BLYP run on IrCuGa4 in P4/mmm finished: volume = 18 Å³/atom
optB86b-vdW run on MgAl2SnAs4 in I-42m finished: volume = 25 Å³/atom
r2SCAN+D3(BJ)-ATM run on AlGaSi2O6 in P31m finished: volume = 11 Å³/atom
HSE06 run on FeRh3Al2 in P4/mmm finished: volume = 13 Å³/atom
HISS run on WO3 (tungstic oxide) in Im-3 (remark: doubtful) finished: volume = 13 Å³/atom; vs experimental value: WO3 (P21/c): volume = 13.22 Å³/atom (diffraction)
optB86b-vdW run on MgSc2N in R-3m finished: volume = 17 Å³/atom
HISS run on Sn2Se in P63/mmc (remark: doubtful: it relaxed to a cell whose proportions differ from the given one's by over 8%) finished: volume = 26 Å³/atom
vdW-DF-C09 run on Mg2Si in Fm-3m, -1% uniaxial strain along [111] finished: volume = 21 Å³/atom; vs experimental value: unstrained Mg2Si (Fm-3m): volume = 21.34 Å³/atom (diffraction)
PBEsol run on CuZr3N in Pmmm finished: volume = 17 Å³/atom
AM05 run on MgBi2O6 in P42/mnm, (001) plane strained biaxially by -1% finished: volume = 13 Å³/atom
r2SCAN run on RbBaSrO6Br in R3m finished: volume = 17 Å³/atom
PBEsol run on Ta3Pd2Zn in P4mm finished: volume = 16 Å³/atom
SCAN run on NbVIr2 in P4/mmm finished: volume = 14 Å³/atom
PBEsol run on BaCu2As2 in P4/nmm finished: volume = 19 Å³/atom
HSE12 run on VCrC in P3m1 finished: volume = 10 Å³/atom
r2SCAN run on Na3Ti2CoO6 in C2/m finished: volume = 10 Å³/atom
SevenNet-0 (machine-learned potential) run on Sc6Zn2CO in Fm-3m finished: volume = 17 Å³/atom
r2SCAN run on YHgGa2Al in F222 finished: volume = 20 Å³/atom
BLYP+U run on AuCoO2 in P63/mmc finished: volume = 12 Å³/atom
HSE06 run on Sr2CuRuFe2Si4 in C222 (remark: doubtful) finished: volume = 18 Å³/atom
MACE-MPA-0 (machine-learned potential) run on Hf2Ti2CN2 in Imm2 finished: volume = 12 Å³/atom
PBEsol run on Nb7Cr in Cmmm finished: volume = 17 Å³/atom
MEAM (force field) run on Fe3Al (triiron aluminide) in Fm-3m finished: volume = 12 Å³/atom
revTPSS run on HfMoSi in Ima2 finished: volume = 16 Å³/atom
LDA run on ordered Si0.5Ge0.5 in I212121 finished: volume = 21 Å³/atom
PET-MAD-S 1.6+D3(BJ) (machine-learned potential) run on SiF4 (silicon(IV) fluoride) in I-43m finished: volume = 15 Å³/atom; vs experimental value: volume = 15.83 Å³/atom (diffraction)
PET-OMAD-S (machine-learned potential) run on ordered Mg0.5Hg0.5O in P63/mmc finished: volume = 13 Å³/atom
PET-OMat-S (machine-learned potential) run on Ti2Si3 in P63/mmc finished: volume = 17 Å³/atom
PET-MAD-S 1.6 (machine-learned potential) run on Hf2Zr2CN3 in Pmmm finished: volume = 12 Å³/atom
HISS+SOC run on Ca3As2P in P-62m finished: volume = 26 Å³/atom
PBEsol run on AlB2N3 in P3m1 finished: volume = 7 Å³/atom
LDA run on MgSe in R3m finished: volume = 25 Å³/atom